{"formula": "Hf3ZrTi2N6", "sg": "Pm", "case": "+1.5% biaxial strain in the (001) plane", "xc": "DFT (PBE)", "D(E) averaged from about 0.4 eV below to about 0.4 eV above EF [states/eV per atom]": 0.375, "elastic strain energy [meV/atom]": 6.764, "average in-plane stress (tensile positive) [GPa]": 6.445}
{"formula": "In4SbAs3", "sg": "P-43m", "case": "+2% biaxial strain in the (001) plane", "xc": "MACE-MPA-0 (machine-learned potential)", "remark": "without LO-TO splitting", "top zone-centre optical mode [cm⁻¹]": 195}
{"formula": "ReSSe", "sg": "#160", "xc": "PBE+D3(BJ)", "remark": "without LO-TO splitting", "top zone-centre optical mode [cm⁻¹]": 356}
{"formula": "GeSiO4", "sg": "#4", "case": "-0.8% uniaxial strain along [001]", "xc": "mBJ", "calculated bandgap energy [eV]": 6.85}
{"formula": "Zn6S3SeTe2", "sg": "Pmm2", "xc": "HSE06@PBE", "calculated bandgap energy [eV]": 2.09}
{"formula": "Mg4SSeTe2", "sg": "#111", "case": "+0.5% biaxial strain in the (001) plane", "xc": "DFT (PBEsol)", "lowest q = 0 optical phonon frequency ν_opt (minus sign if imaginary) [cm⁻¹]": 55.64, "mean high-frequency relative permittivity": 5.143, "n_avg (long-wavelength limit, mean over directions)": 2.268}
{"formula": "WZ indium(III) phosphide", "xc": "DFT (PBEsol)", "calculated lowest direct bandgap [eV]": 0.635, "expt.": "InP (P63mc): band gap 1.42 eV (nanostructure, 300 K, photoluminescence)"}
{"formula": "tin cadmium sulfide (SnCdS2)", "sg": "#123", "case": "on the lattice of SnGeS2", "xc": "WC", "D(E) averaged from about 0.2 eV below to about 0.2 eV above EF [states/eV per atom]": 0.190}
{"formula": "hcp Zn", "sg": "P63/mmc", "xc": "DFT-LDA", "volume [A^3/atom]": 13.6, "expt.": "volume 15.21 Å³/atom (diffraction)"}
{"formula": "TiAs", "sg": "P63/mmc", "xc": "DFT (PBE)", "net magnetic moment μ [μB per atom]": 0.12}
{"formula": "Na3ClI2", "sg": "#164", "case": "+1.5% biaxial strain in the (0001) plane", "xc": "SevenNet-0 (machine-learned potential)", "volume [A^3/atom]": 31.0}
{"formula": "magnesium tin oxide (MgSnO2)", "sg": "#129", "xc": "rev-vdW-DF2", "lattice parameter a [angstrom]": 3.941, "c lattice constant [angstrom]": 8.968, "calculated density [g/cc]": 4.173, "average nearest-neighbor distance [angstrom]": 2.125}
{"formula": "La2GeBr2", "case": "sheet", "xc": "HSE06@PBE", "calculated bandgap energy [eV]": 0.78}
{"formula": "Si4CSn3", "sg": "#6", "case": "+0.8% uniaxial strain along [100]", "xc": "r2SCAN meta-GGA", "D(E) averaged from about 0.2 eV below to about 0.2 eV above EF [states/eV per atom]": 0.189, "elastic strain energy [meV/atom]": 0.444, "axial stress under uniaxial loading (tensile positive) [GPa]": 0.785}
{"formula": "CdHgZnSe3", "sg": "P3m1", "xc": "r2SCAN meta-GGA", "mh* (harmonic average over directions) [mₑ]": 0.152}
{"formula": "cesium lithium niobium oxide (CsLiNb2O6)", "sg": "#155", "xc": "SevenNet-0 (machine-learned potential)", "remark": "without LO-TO splitting", "top zone-centre optical mode [cm⁻¹]": 813}
{"formula": "GeSi3", "sg": "#156", "xc": "HSE06@PBE", "calculated bandgap energy [eV]": 0.97}
{"formula": "HfZr2CN2", "sg": "#5", "xc": "r2SCAN meta-GGA", "D(E) averaged from about 0.4 eV below to about 0.4 eV above EF [states/eV per atom]": 0.263}
{"formula": "cubic strontium stannate", "xc": "DFT (PBE)", "lattice parameter a [angstrom]": 4.112, "calculated density [g/cc]": 6.074, "average nearest-neighbor distance [angstrom]": 2.226, "expt.": "SrSnO3 (perovskite, Pnma): density 6.434 g/cm³ (from unit-cell volume)"}
{"formula": "CdHf3O4H6", "sg": "#225", "case": "at 12 GPa", "xc": "DFT (PBEsol)", "lattice parameter a [angstrom]": 10.05, "calculated density [g/cc]": 9.383, "average nearest-neighbor distance [angstrom]": 1.985, "average distance from the Cd site to its 4 nearest neighbors [angstrom]": 2.154}
{"formula": "molybdenum tungsten sulfide (MoWS4)", "sg": "#12", "case": "+1% biaxial strain in the (100) plane, other dimensions held", "xc": "PBE+D3(BJ)", "remark": "doubtful", "average electron effective mass [mₑ]": 0.62}
{"formula": "magnesium cadmium zinc sulfide (MgCd3Zn2S6)", "sg": "#156", "case": "+1% biaxial strain in the (0001) plane", "xc": "DFT (PBE)", "lattice parameter a [angstrom]": 4.084, "c lattice constant [angstrom]": 19.81, "calculated density [g/cc]": 3.972, "average nearest-neighbor distance [angstrom]": 2.444, "shortest center-to-vertex distance in the Zn coordination polyhedron [angstrom]": 2.352, "maximum first-shell bond length around zinc [angstrom]": 2.455}
{"formula": "lithium platinum oxide (Li2PtO2)", "sg": "#71", "xc": "HSE06 hybrid DFT", "calculated lowest direct bandgap [eV]": 3.664}
{"formula": "PtCu3", "sg": "Pm-3m", "case": "on the lattice of PtNi3", "xc": "DFT (PBE)", "Poisson's ratio (Voigt–Reuss–Hill average)": 0.359, "longitudinal acoustic velocity (polycrystalline average) [km/s]": 4.945, "transverse elastic wave velocity in the polycrystal [km/s]": 2.316, "θD from elastic constants [K]": 337.1}
{"formula": "InGa3TeSe3", "sg": "#156", "case": "+2.4% shear strain between [1-100] and [11-20]", "xc": "PBE+D3(BJ)", "remark": "without LO-TO splitting", "top zone-centre optical mode [cm⁻¹]": 289}
{"formula": "Mn-Pt-Ni compound MnPtNi2", "sg": "#47", "case": "-0.5% uniaxial strain along [001]", "xc": "DFT (PBE)", "lattice parameter a [angstrom]": 2.697, "lattice parameter b [angstrom]": 3.645, "c lattice constant [angstrom]": 5.225, "calculated density [g/cc]": 11.88, "average nearest-neighbor distance [angstrom]": 2.591, "shortest center-to-vertex distance in the Mn coordination polyhedron [angstrom]": 2.607}
{"formula": "gallium aluminum telluride (GaAlTe2)", "case": "2D sheet, -1.6% biaxial strain in its plane", "xc": "PBE0@PBE", "calculated lowest direct bandgap [eV]": 3.833}
{"formula": "Ta2W4CN5", "sg": "#156", "xc": "r2SCAN meta-GGA", "D(E) averaged from about 0.4 eV below to about 0.4 eV above EF [states/eV per atom]": 0.346}
{"formula": "4H-zinc sulphide", "sg": "#186", "case": "+1.6% biaxial strain in the (10-10) plane", "xc": "PBE+D4", "average electron effective mass [mₑ]": 0.18, "expt.": "unstrained ZnS (hexagonal (C6v)): electron mass 0.28 m_e (single crystal)"}
{"formula": "Cd4SSeTe2", "sg": "P3m1", "xc": "HSE06 hybrid DFT", "calculated bandgap energy [eV]": 0.73}
{"formula": "tungsten molybdenum nitride (WMoN2)", "sg": "#58", "case": "+1.6% biaxial strain in the (001) plane", "xc": "DFT (PBE)", "maximum first-shell bond length around molybdenum [angstrom]": 2.208, "strain along the (001) plane normal [%]": -1.152}
{"formula": "indium gallium arsenide (In5GaAs6)", "sg": "#156", "xc": "DFT (PBE)", "volume [A^3/atom]": 28.7}